compound; space group; case; theory; result; observed
InCu7O4; P2/m, #10; -; GGA-PBE; "lattice constant a 4.421 Å; lattice constant b 5.940 Å; lattice constant c 6.832 Å"; -
alpha-SnSe; Pnma, #62; 2D form, 4-layer stack; GLLB-SC; theoretical band gap 1.34 eV; SnSe (alpha phase monolayer, staggered black-phosphorus type, Pnma): band gap 2.12 eV (monolayer, film, 4.2 K, scanning tunneling spectroscopy)